Simulation summary

Q: What does r2SCAN+rVV10 give for CdS3Sn2 (space group I4/mmm) (I4mm-ordered)?
A: The unit-cell parameter a is 4.051 Å, the lattice parameter c is 16.98 Å, the density is 5.317 g/cm³ and the average nearest-neighbour interatomic distance is 2.662 Å.

Task: estimate the r²SCAN result for Ge7Se6Te (space group C2/m) (at a pressure of 1.5 GPa).
Answer: unit-cell parameter a 17.35 Å, length of lattice vector b 3.982 Å, lattice parameter c 9.730 Å, density 5.914 g/cm³, average nearest-neighbour interatomic distance 2.768 Å and min. Se–1NN distance 2.741 Å

Q: What does r²SCAN give for As3Ga7N3Sb (space group Imm2) (-1% [100] uniaxial strain)?
A: The unit-cell parameter a is 3.630 Å, the length of lattice vector b is 3.733 Å, the lattice parameter c is 36.94 Å, the density is 5.815 g/cm³, the average nearest-neighbour interatomic distance is 2.212 Å and the min. As–1NN distance is 2.372 Å.

Q: What does GGA-PBEsol give for Fe3Ni2Pd2Pt (space group Amm2) (under biaxial strain of -0.5% in the (010) plane)?
A: The unit-cell parameter a is 2.618 Å, the length of lattice vector b is 14.84 Å, the lattice parameter c is 5.166 Å, the density is 11.46 g/cm³, the average nearest-neighbour interatomic distance is 2.511 Å and the min. Fe–1NN distance is 2.444 Å.

Experimentally, CuO4S (chalcocyanite, Pnma) has a density of 3.902 g/cm³ (synthetic, from X-ray cell).
Q: What does GGA-PBEsol give for CuO4S (space group C2/c)?
A: The unit-cell parameter a is 7.581 Å, the length of lattice vector b is 5.583 Å, the lattice parameter c is 7.451 Å, the density is 3.392 g/cm³, the average nearest-neighbour interatomic distance is 1.563 Å and the lattice angle β of the conventional cell is 97.72 degrees.

Experiment gives Ge4Li2O9 (Pca21) a = 15.833, b = 4.625, c = 9.304 Å (90 K, diffraction, on the paper's own axes).
Q: What does HSE give for Ge4Li2O9 (space group Pca21)?
A: The unit-cell parameter a is 15.96 Å, the length of lattice vector b is 4.641 Å, the lattice parameter c is 9.339 Å, the density is 4.306 g/cm³ and the average nearest-neighbour interatomic distance is 1.776 Å.

Task: estimate the GGA-PBEsol result for Fe5Nb4Sc (space group P4/mmm).
Answer: unit-cell parameter a 3.026 Å, lattice parameter c 15.25 Å, density 8.275 g/cm³, average nearest-neighbour interatomic distance 2.606 Å, min. Nb–1NN distance 2.558 Å and first-shell Nb bond distance (max.) 2.625 Å

Task: estimate the r²SCAN result for HfNb2P (space group Cmcm).
Answer: unit-cell parameter a 3.505 Å, length of lattice vector b 9.892 Å, lattice parameter c 8.008 Å, density 9.457 g/cm³, average nearest-neighbour interatomic distance 2.590 Å and min. Nb–1NN distance 2.542 Å

Task: estimate the r²SCAN result for C4H4As8 (space group P21/c) (at a pressure of 12 GPa).
Answer: unit-cell parameter a 9.644 Å, length of lattice vector b 5.594 Å, lattice parameter c 11.14 Å, density 5.047 g/cm³, average nearest-neighbour interatomic distance 1.608 Å and min. H–1NN distance 1.081 Å

Task: estimate the r²SCAN result for Br4HgPbTl2 (space group C2/m) (under biaxial strain of -1% in the (100) plane).
Answer: unit-cell parameter a 14.06 Å, length of lattice vector b 4.485 Å, lattice parameter c 9.363 Å, density 6.855 g/cm³, average nearest-neighbour interatomic distance 3.131 Å and min. Hg–1NN distance 3.512 Å

Q: What does HSE give for CsF6Os (space group R-3m)?
A: The unit-cell parameter a is 8.121 Å, the lattice parameter c is 8.214 Å, the density is 4.641 g/cm³, the average nearest-neighbour interatomic distance is 2.052 Å, the min. Os–1NN distance is 1.892 Å and the first-shell Os bond distance (max.) is 1.892 Å.

In the lab, PdNiGe (P4/nmm) shows a = 3.595, c = 6.272 Å (PbFCl type, X-ray diffraction) and a density of 9.74 g/cm³ (PbFCl type, X-ray density, X-ray diffraction).
Task: estimate the r²SCAN result for PdNiGe (space group P4/nmm).
Answer: unit-cell parameter a 3.610 Å, lattice parameter c 6.214 Å, density 9.752 g/cm³ and average nearest-neighbour interatomic distance 2.391 Å

Q: What does r²SCAN give for Cd4S5Sn (space group R-3m)?
A: The unit-cell parameter a is 3.913 Å, the lattice parameter c is 47.86 Å, the density is 5.720 g/cm³ and the average nearest-neighbour interatomic distance is 2.752 Å.

Q: What does GGA-PBEsol give for Br3CdNa (space group R-3)?
A: The unit-cell parameter a is 7.110 Å, the lattice parameter c is 19.66 Å, the density is 4.344 g/cm³ and the average nearest-neighbour interatomic distance is 2.774 Å.

Task: estimate the GGA-PBEsol result for CrVZrN3 (space group P3m1) (-0.75% biaxial strain in the (0001) plane).
Answer: unit-cell parameter a 3.016 Å, lattice parameter c 7.212 Å, density 6.903 g/cm³, average nearest-neighbour interatomic distance 2.082 Å, min. V–1NN distance 2.052 Å and first-shell V bond distance (max.) 2.102 Å

In the lab, Ni2O4Si (spinel, Fd-3m) at ambient pressure shows a = 8.044 Å (single crystal, single-crystal X-ray diffraction) and a density of 5.35 g/cm³ (298 K, X-ray).
Q: What does HSE give for Ni2O4Si spinel (at a pressure of 10 GPa)?
A: The unit-cell parameter a is 7.940 Å, the density is 5.560 g/cm³, the average nearest-neighbour interatomic distance is 1.752 Å, the min. O–1NN distance is 1.639 Å, the first-shell O bond distance (max.) is 1.639 Å and the volumetric change is -3.996 %.